Formula; Symmetry; Case; Theory; Remark; Result; expt.
MgSc2V2Cd; Cmmm, No. 65; +1.6% biaxial strain in the (001) plane; LAK; -; density of states within about 0.2 eV of the Fermi level 0.469 states/eV per atom; -
Co4GeSi3; R3, No. 146; +1% biaxial strain in the (0001) plane; GFN1-xTB (tight binding); -; "energy relative to the unstrained cell 1.893 meV/atom; mean in-plane stress, positive in tension 2.510 GPa"; -
MnZnO2; P3m1; -; rigid-ion Morse (force field); -; elastic constant C44 30.09 GPa; -
Co3Fe2VO8; R-3m, No. 166; -; PBE+U; -; energy of formation -1.71 eV/atom; -
NiWO4; Cmmm, No. 65; spins ferromagnetic; optB88-vdW; -; net moment 0.27 μB/atom; -
Sr2HfRuO6; C2/m; -; r2SCAN meta-GGA; -; "density of states within about 0.2 eV of the Fermi level 0.264 states/eV per atom; spin polarisation near the Fermi level -100 %; largest spin moment on one atom 1.477 μB"; -
YScSi2O7; C2; +1% biaxial strain in the (001) plane, other dimensions held; DFT (PBE); -; "energy relative to the unstrained cell 2.243 meV/atom; mean in-plane stress, positive in tension 3.222 GPa"; -
PdNiCo2Sn4; P-3m1, No. 164; -; SevenNet-l3i5 (machine-learned potential); -; volume 18.1 Å³/atom; -
Ge2SnTiO6; P4/mmm, No. 123; -; SevenNet-0 (machine-learned potential); -; lowest optical phonon at the zone centre (negative if imaginary) -284.1 cm⁻¹; -
SrVCr2O7; Pmmn, No. 59; -; r2SCAN meta-GGA; -; largest spin moment on one atom 2.070 μB; -
TaMoS4; P-6m2, No. 187; +3.6% biaxial strain in the (0001) plane; r2SCAN meta-GGA; -; density of states within about 0.2 eV of the Fermi level 0.406 states/eV per atom; -
InGa2AlP4; Amm2, No. 38; -2% biaxial strain in the (100) plane; r2SCAN meta-GGA; -; theoretical smallest direct gap 1.512 eV; -
Sn2TiTaO6; Pmm2, No. 25; -1% biaxial strain in the (001) plane; r2SCAN meta-GGA; -; "longest distance from Ta to its first shell of neighbours 2.342 Å; strain normal to the (001) plane 1.585 %"; -
TlBi2; P6/mmm, No. 191; -; DFT-LDA; -; "density of states within about 0.2 eV of the Fermi level 0.507 states/eV per atom; mean Fermi velocity 10.12 10⁵ m/s"; -
Mg2YCAs; P4mm, No. 99; -; DFT (PBEsol); doubtful: it relaxed to a cell whose proportions differ from the given one's by over 8%; "elastic constant C33 92.09 GPa; elastic constant C44 62.43 GPa; Poisson's ratio (Hill average) 0.201; longitudinal speed of sound in a polycrystal 6.175 km/s; transverse speed of sound in a polycrystal 3.780 km/s; elastic Debye temperature 474.3 K"; -
WSSe; P3m1, No. 156; -; PBE+D3(BJ); -; mean electron mass 0.53 m_e; -
NaI; Fm-3m; -; rSCAN; -; volume 33.8 Å³/atom; volume 33.90 Å³/atom (diffraction)
TiS; P-6m2, No. 187; -; PW91; doubtful: it includes the strain energy of another functional's geometry; energy of formation -1.51 eV/atom; TiS (P63/mmc): formation enthalpy -65 kcal/mol (298 K)
CsCl-type RuAl; -; +2% uniaxial strain along [111]; PET-OMAD-S (machine-learned potential); without LO-TO splitting; top optical phonon 322 cm-1; -
Mo2Se3Te; P3m1, No. 156; +1% biaxial strain in the (0001) plane; GW (G0W0 from PBE); -; theoretical smallest direct gap 1.374 eV; Mo2Se3Te (alloy, P63/mmc): optical gap 1.42 eV (1 layer, photoluminescence peak)
SnSiO4; Cmmm, No. 65; -; BLYP; -; theoretical smallest direct gap 1.587 eV; -
Li2TaNbO6; R-3, No. 148; -; DFT (PBE); -; theoretical smallest direct gap 2.975 eV; -
Cu2ZnSiO4; P-3m1, No. 164; -; DFT (PBE); -; volume 11.1 Å³/atom; -
Ni2AuIn3; Cccm; -; DFT-LDA; -; density of states within about 0.4 eV of the Fermi level 0.448 states/eV per atom; -